Simulation summary

compound  space group  system  functional  remark  result  expt.
GaTaSe4  P2/c  -  DFT-PBEsol  doubtful: the gap is so narrow that the bands may be crossed or inverted  calculated smallest direct gap 0.486 eV  -
NaCuO  #139  -  DFT-HSE06  -  calculated smallest direct gap 2.812 eV  -
PbHg4S5  #44  -  DFT-HSE06  -  calculated smallest direct gap 1.592 eV  -
Cs2HgClBr3  #71  -1% biaxial strain in the (100) plane  AM05  -  calculated smallest direct gap 2.083 eV  -
Zn5S2Te3  #119  -  DFT-HSE06  -  calculated smallest direct gap 2.140 eV; hole mass (harmonic mean over directions) 0.312 m_e  -
Ca4OS3  #31  -  DFT-HSE06  -  calculated smallest direct gap 3.896 eV  -
scheelite-type CaMoO4  #88  +1% biaxial strain in the (110) plane  DD-RSH-CAM  -  calculated smallest direct gap 6.471 eV  unstrained CaMoO4 (I41/a): band gap = 4.76 eV (single crystal, optical absorption edge)
Ca2InPN4  #31  -  DFT-r2SCAN  -  calculated smallest direct gap 1.295 eV  -